Computed values

Within MACE-MPA-0 (machine-learned potential), In3GaSe4 (space group Cmmm) (remark: without LO-TO splitting) is found to have a top optical phonon of 127 cm-1.

Within r2SCAN meta-GGA, ordered Cd<sub>0.5</sub>Zn<sub>0.5</sub>O (space group No. 8) (ε<sub>biax</sub> = -4.5% in the (001) plane, all other strains zero) is found to have a mean in-plane stress, positive in tension of -12.79 GPa.

Within r2SCAN meta-GGA, Li3Ge (space group Fm-3m) is found to have a volume of 15 Å³/atom.

La2NiO4 (space group Fmmm) (+6.75% shear strain between [001] and [110]) was studied in MACE-MPA-0 (machine-learned potential), where its shear stress equals 5.007 GPa.

Within rev-vdW-DF2, MnFeSeTe (space group Pmm2) is found to have a volume of 20 Å³/atom.

HfSiSe (space group P4/nmm) was studied in vdW-DF-cx, where its lowest optical phonon at the zone centre (negative if imaginary) equals 97.78 cm⁻¹.

cubic barium difluoride was studied in DFT (PBEsol), where its computed band gap equals 6.7 eV. When BaF2 (Fm-3m) is measured, the band gap is 10.6 eV (probably a direct gap, at 298 K, by two-photon absorption).

Within MACE-MPA-0 (machine-learned potential), cubic barium metastannate (relaxed from R3m) is found to have a volume of 15 Å³/atom. In the lab, it shows a volume of 13.87 Å³/atom (diffraction).

Ti<sub>3</sub>NiSi<sub>4</sub> (space group No. 26) was studied in rSCAN, where its density of states within about 0.4 eV of the Fermi level equals 0.502 states/eV per atom.

Within PET-MAD-S 1.6 (machine-learned potential), CdBeSSe (space group Pmm2) is found to have a volume of 21 Å³/atom.

nickel diselenide (NiSe<sub>2</sub>) (space group No. 205) was studied in PET-OMat-S (machine-learned potential), where its volume equals 18 Å³/atom. In the lab, NiSe2 (Pa-3) shows a volume of 17.65 Å³/atom (diffraction).

Fe2CoPd (space group P4/mmm) (-1.2% biaxial strain in the (001) plane) was studied in DFT (PBE), where its lattice constant a equals 2.710 Å, its lattice constant c equals 6.853 Å, its density equals 9.143 g/cm³, its mean distance to the nearest neighbour equals 2.514 Å, its shortest distance from Fe to its first shell of neighbours equals 2.454 Å and its longest distance from Fe to its first shell of neighbours equals 3.068 Å.

MoWO<sub>5</sub> (space group No. 107) (at p = 10 GPa) was studied in DFT (PBE), where its lattice constant a equals 5.245 Å, its lattice constant c equals 8.458 Å, its density equals 5.135 g/cm³, its mean distance to the nearest neighbour equals 1.848 Å, its shortest distance from O to its first shell of neighbours equals 1.804 Å and its longest distance from O to its first shell of neighbours equals 1.882 Å.

Within r2SCAN meta-GGA, LaPd (space group No. 63) is found to have a volume of 26 Å³/atom.

Within DFT (PBE), Zr3NbC4 (space group R-3m) (+0.5% biaxial strain in the (0001) plane) is found to have a strain normal to the (0001) plane of -0.287 %.

Within r2SCAN meta-GGA, rock-salt argentous fluoride is found to have a density of states at the Fermi level of 0.080 states/eV per atom.

Ti2CrC2N (space group I4mm) was studied in PET-OMat-S (machine-learned potential), where its volume equals 10 Å³/atom.

M'-yttrium orthotantalate (ε = +1.6% along [100], all other strain components zero) was studied in DFT (PBE), where its computed smallest direct gap equals 4.347 eV. In the lab, unstrained YTaO4 (C2/c) shows a band gap of 5.0 eV (transmittance).

CaMgPt<sub>6</sub>O<sub>8</sub> (space group No. 200) (ε<sub>biax</sub> = +3% in the (110) plane, all other strains zero) was studied in DFT (PBE) (remark: doubtful), where its density of states within about 0.4 eV of the Fermi level equals 0.254 states/eV per atom.

BaSrV<sub>2</sub>S<sub>6</sub> (space group No. 187) was studied in HSE06 hybrid DFT, where its largest spin moment on one atom equals 1.463 μB.

Within DFT (PBEsol), rock-salt lanthanum mononitride is found to have a bulk modulus of 129 GPa. Experiment gives it a bulk modulus of 135.5 GPa (powder, high-pressure XRD).

Hf<sub>5</sub>Al<sub>2</sub>C<sub>3</sub> (space group No. 166) (at p = 4 GPa) was studied in r2SCAN meta-GGA, where its computed band gap equals 0.0 eV.

HfZrNbN<sub>3</sub> (space group No. 44) was studied in vdW-DF-C09, where its computed band gap equals 0.0 eV.

pyrochlore Lu<sub>2</sub>Zr<sub>2</sub>O<sub>7</sub> (space group No. 227) was studied in r²SCAN+D3(BJ)-ATM, where its computed smallest direct gap equals 2.877 eV.

Within r2SCAN meta-GGA, CoPt2NiSi2 (space group R3m) (at 6 GPa) is found to have a density of states within about 0.2 eV of the Fermi level of 0.589 states/eV per atom.

Within PBE+D3, AlB<sub>3</sub>N<sub>4</sub> (space group No. 12) (at p = 4 GPa) is found to have a computed smallest direct gap of 2.221 eV.

Within PBE+D3(BJ), Sn2S3Se (space group P3m1) (+0.75% biaxial strain in the (0001) plane) is found to have a lattice constant a of 3.741 Å, a lattice constant c of 23.33 Å, a density of 4.847 g/cm³, a mean distance to the nearest neighbour of 2.622 Å, a shortest distance from Se to its first shell of neighbours of 2.699 Å and a longest distance from Se to its first shell of neighbours of 2.702 Å.

Within EAM (force field), CoAgCuAl (space group I-4m2) is found to have a volume of 14 Å³/atom.

Within DFT (PBEsol), La<sub>2</sub>YCu<sub>3</sub>O<sub>6</sub> (space group No. 12) is found to have a density of 5.389 g/cm³, a mean distance to the nearest neighbour of 1.940 Å, a lattice constant a of 6.435 Å, a lattice constant b of 11.15 Å, a lattice constant c of 6.009 Å and a β of the conventional cell of 110.9 °.

PdPtNi<sub>6</sub> (space group No. 25) (treated as non-magnetic) was studied in r2SCAN meta-GGA, where its density of states within about 0.2 eV of the Fermi level equals 2.690 states/eV per atom.

GeCSi6 (space group Pm) (-3% biaxial strain in the (001) plane) was studied in GFN1-xTB (tight binding), where its density of states within about 0.2 eV of the Fermi level equals 0.165 states/eV per atom, its energy relative to the unstrained cell equals 20.69 meV/atom and its mean in-plane stress, positive in tension equals -5.619 GPa.

Within r2SCAN meta-GGA, bcc elemental iron (under biaxial strain of +2% in the (001) plane) is found to have a density of states within about 0.2 eV of the Fermi level of 0.739 states/eV per atom, a mean Fermi velocity of 4.363 10⁵ m/s, a spin polarisation near the Fermi level of -67.30 % and a largest spin moment on one atom of 2.696 μB. Experimentally, unstrained Fe (Im-3m) has an ordered moment of 2.2 μB (for Fe, polarized neutron diffraction).